Computed values

Rb2H4AsPO8 (C2) was studied in MACE-MPA-0 (machine-learned potential) (remark: without LO-TO splitting), where its maximum zone-center phonon frequency (no LO-TO splitting) equals 2495 1/cm.
Within WC, tetragonal CsAgBr2 (P4/nmm) is found to have a CBM effective mass of 0.26 mₑ.
Experiment gives Cs2AgBiBr6 (Fm-3m) a = 11.25 Å (cubic double perovskite, powder X-ray diffraction). cubic Cs2AgBiBr6 (Fm-3m) was studied in DFT (PBEsol), where its lattice constant a equals 11.19 angstrom, its ρ equals 5.038 g/cm^3, its average nearest-neighbor distance equals 3.002 angstrom, its smallest first-neighbour distance of bromine equals 2.753 angstrom and its distance from bromine to the furthest atom in its first coordination sphere equals 2.841 angstrom.
Within rVV10, C2CuN2Se2 (P21/c) (on the lattice of C2HgN2Se2) is found to have an electronic density of states near the Fermi level (within about 0.4 eV) of 0.441 states/eV per atom, an electron spin polarization in an energy window around EF of -5.89 % and a maximum site-projected spin moment of 0.115 Bohr magnetons.